First-principles data

When LiAg2 (Fd-3m, no. 227) is calculated with MACE-MPA-0 (machine-learned potential), the volume is 20.3 Å³ per atom.
We ran rigid-ion Morse (force field) on MgZn4O5 (I-4m2) (-1.5% uniaxial strain along [001]) and found that its volume is 11.7 Å³ per atom.
When Ge2SiC3 (P3m1, no. 156) is calculated with MACE-MPA-0 (machine-learned potential), the volume is 12.2 Å³ per atom.
We ran PBE+U on Eu3FeZn5 (R-3) and found that its volume is 22.7 Å³ per atom.
We ran PET-MAD-S 1.6 (machine-learned potential) on InGaN2 (R3m) (-2.4% biaxial strain in the (0001) plane) and found that its volume is 13.0 Å³ per atom.
When RuNi2AgAl4 (P4/mmm, no. 123) is calculated with DFT (LDA), the volume is 12.8 Å³ per atom.
We ran PET-OMat-S (machine-learned potential) on Zn3Mn (Pm-3m, no. 221) (remark: not the ground state) and found that its volume is 12.9 Å³ per atom. When it is measured, the volume is 14.38 Å³/atom (diffraction).
When magnesium phosphide (Mg3P2) (P-3m1, no. 164) is calculated with DFT-PBEsol, the volume is 19.2 Å³ per atom. As measured, Mg3P2 (Pn-3m) has a volume of 20.75 Å³/atom (diffraction).
When Li8MnO6 (R-3, no. 148) is calculated with PBE+U, the volume is 8.3 Å³ per atom.
We ran PET-OMat-S (machine-learned potential) on Ca2TaSnO6 (P4/mmm, no. 123) and found that its volume is 13.8 Å³ per atom.
We ran DFT-PBEsol on γ-Si3N4 (Fd-3m) (-1.5% biaxial strain in the (001) plane) and found that its volume is 8.1 Å³ per atom. In the lab, unstrained Si3N4 (P63/m) shows a volume of 10.40 Å³/atom (295 K, diffraction).
When InGaAsP (Pm) is calculated with PET-OMat-S (machine-learned potential), the volume is 25.0 Å³ per atom.
When mullite-type Bi2Al4O9 ((001) biaxial strain, ε = -0.75%) is calculated with DFT-PBEsol, the volume is 11.8 Å³ per atom. As measured, unstrained Bi2Al4O9 (Pbam) has a volume of 11.91 Å³/atom (300 K, diffraction).
When CaSrTi2O6 (P4mm, no. 99) ((001) biaxial strain, ε = -3%) is calculated with MACE-MPA-0 (machine-learned potential), the volume is 13.1 Å³ per atom.
When Hg2AsBr (P3m1) is calculated with PBE+D3(BJ), the volume is 27.9 Å³ per atom.
We ran DFT-PBEsol on CrNb3S6 (P6322, no. 182) and found that its volume is 16.8 Å³ per atom.
When Au2ClI (Amm2, no. 38) is calculated with rev-vdW-DF2, the volume is 23.1 Å³ per atom.
When zinc metavanadate (ZnV2O6) (C2/m, no. 12) is calculated with DFT-PBE, the volume is 13.5 Å³ per atom. As measured, ZnV2O6 (C2) has a volume of 11.07 Å³/atom (diffraction).
We ran DFT-PBE on Mn2HgS3 (Imm2, no. 44) (spin-restricted) and found that its volume is 19.2 Å³ per atom.
When In5BN6 (Cm, no. 8) is calculated with PET-MAD-S 1.6 (machine-learned potential), the volume is 13.8 Å³ per atom.
We ran PET-OMAD-S+D3(BJ) (machine-learned potential) on ZrSSe (P3m1) (-2.4% uniaxial strain along [11-20]) and found that its volume is 21.2 Å³ per atom.
When Al2PAs (R3m) is calculated with SevenNet-l3i5 (machine-learned potential), the volume is 22.0 Å³ per atom.
We ran r²SCAN+D3(BJ) on AuI (P42/ncm) and found that its volume is 32.4 Å³ per atom. In the lab, it shows a volume of 32.48 Å³/atom (diffraction).
We ran DFT-PBE on GeSi5N8 (Pm) (-1.6% biaxial strain in the (001) plane) and found that its volume is 10.7 Å³ per atom.
When Ba3Ti2SnO9 (P4/mmm) (+2.4% biaxial strain in the (100) plane) is calculated with DFT-PBE, the volume is 14.0 Å³ per atom.
When TiNb2N3 (P4/mmm, no. 123) is calculated with PET-OMat-S (machine-learned potential), the volume is 10.6 Å³ per atom.
We ran DFT-PBEsol on MgInAlO4 (Imma, no. 74) and found that its volume is 11.2 Å³ per atom.
When tungsten (W) (Fm-3m, no. 225) is calculated with DFT-PBE, the volume is 16.5 Å³ per atom. Experimentally, W (Im-3m) has a volume of 15.85 Å³/atom (298 K, diffraction).
When Li4SnO4 (I4/m, no. 87) is calculated with DFT-PBEsol, the volume is 11.1 Å³ per atom.
When Cs3AuTe (P63/mmc, no. 194) (at a pressure of 1 GPa) is calculated with DFT-PBEsol, the volume is 53.2 Å³ per atom.
When Ti3ZrNb2N6 (P3m1, no. 156) is calculated with DFT-PBEsol, the volume is 10.2 Å³ per atom.
We ran DFT (r2SCAN) on SnPbSeTe (P4/mmm, no. 123) and found that its volume is 31.3 Å³ per atom.